Simulation summary

Y4InS3 (I4/mmm) by HSEsol -> mean atomic volume 22.6 A^3/atom
BaIrO<sub>3</sub> (#186) by MACE-MPA-0 (machine-learned potential) -> mean atomic volume 15.2 A^3/atom [measured: BaIrO3 (Pm-3m): volume = 13.79 Å³/atom (diffraction)]